Computed values

At the DFT-HSE06 level, the (11-20) surface of BInP2 (space group P3m1) (t_film = 5.4 Å) shows a computed minimum direct band gap of 0.785 eV.
At the sX-LDA level, the (1 0 0) surface of AgAsLi2S4 (space group I-42m) (t_film = 11.1 Å) shows a computed minimum direct band gap of 2.075 eV.
At the DFT-PBEsol level, the (11-20) surface of CdHg3S2Te2 (space group R3m) (t_film = 8.7 Å) shows a computed minimum direct band gap of 0.822 eV.
At the HISS level, a (110)-oriented slab of AuBa2P (~8 Å thick, indexed on the ordered crystal's axes) shows a computed minimum direct band gap of 0.796 eV.
At the DFT-HSE06 level, barium hexafluoroplumbate(IV) (space group R-3) shows a computed minimum direct band gap of 5.686 eV.
According to DFT-PBEsol, the (11-20) surface of In2O5Zn2 (space group R3m) (t_film = 3.4 Å) has a computed minimum direct band gap of 1.025 eV.
Experimentally, AsNaS2 (P21/c) has a band gap of 2.23 eV. According to DFT-HSE06, AsNaS2 (space group C2/c) has a computed minimum direct band gap of 2.263 eV.
According to HSE06+D3(BJ), a two-dimensional (2D) nanosheet of Ga3S2Se (space group Cm) (layer count 1) has a computed minimum direct band gap of 3.312 eV.
According to DFT-HSE06, the (0 0 1) surface of N2ScY (space group I4_1/amd) (t_film = 9.3 Å) has a computed minimum direct band gap of 1.146 eV.
According to HSE06@PBE, the (1 0 0) surface of AlAsInP (space group Pmn2_1) (t_film = 10.2 Å) has a computed minimum direct band gap of 1.743 eV.
According to DFT-HSE06, the (1 1 0) surface of F2H3K5 (space group C2/m) (t_film = 14.6 Å) has a computed minimum direct band gap of 3.390 eV.
At the PBEsol+D3(BJ) level, the (1 0 0) surface of calcium dioxide (space group Pna2_1) (t_film = 10.5 Å) shows a computed minimum direct band gap of 2.776 eV.
According to HSE06+D3, a two-dimensional (2D) nanosheet of Hf2S4Te2Zr (space group C2/m) (layer count 1) has a computed minimum direct band gap of 0.778 eV.
According to DFT-HSE06, AuSbSrTe3 (space group P2_1/m) has a computed minimum direct band gap of 0.847 eV.
At the DFT (LDA) level, the (1 0 0) surface of AsBe2PSr (space group I4mm) (t_film = 7.4 Å) (remark: doubtful: the cells may differ in a second way, such as a distortion that only some of them made, so their differences needn't come from the stated change) shows a computed minimum direct band gap of 0.763 eV.
Measurements on PbSe0.5Te0.5 (alloy, Fm-3m) find a band gap of 0.3 eV (300 K, optical gap). According to DFT-HSE06, Pb2SeTe (space group I41/amd) has a computed minimum direct band gap of 0.818 eV.
According to DFT-r2SCAN, the (0 1 0) surface of BaSn2Te3 (space group P-1) (t_film = 14.0 Å) has a computed minimum direct band gap of 0.985 eV.
According to DFT-HSE06, the (1 0 0) surface of Ge2Si (space group Cmc2_1) (11.8 Å layer with hydrogen surface passivation) has a computed minimum direct band gap of 2.015 eV and an excess energy per unit surface area vs. the bulk and free H2 molecules of 0.208 J/m2.
At the sX-LDA level, the (0 1 0) surface of BeHgTe3Zn (space group Imm2) (t_film = 6.4 Å) shows a computed minimum direct band gap of 1.652 eV.
At the HSEsol level, the (1 0 0) surface of Br2Cl4Cs2Te (space group I4/mmm) (t_film = 11.3 Å) shows a computed minimum direct band gap of 3.317 eV.
According to r2SCAN+D3(BJ), Au2ORb4 (space group C2/m) has a computed minimum direct band gap of 0.947 eV.
At the DFT-HSE06 level, the (10-10) surface of Al3As2P (space group P6_3mc) (t_film = 10.3 Å) shows a computed minimum direct band gap of 2.311 eV.
According to DFT-HSE06, the (0 1 0) surface of CrMg2N4Sr (space group Pmn2_1) (t_film = 11.2 Å) has a computed minimum direct band gap of 2.685 eV.
Measurements on bulk Al2O3 (R-3c) find a band gap of 8.8 eV. According to DFT-HSE06, the (001) surface of Al2O3 (space group P21/c) (10.1 Å film) has a computed minimum direct band gap of 4.575 eV.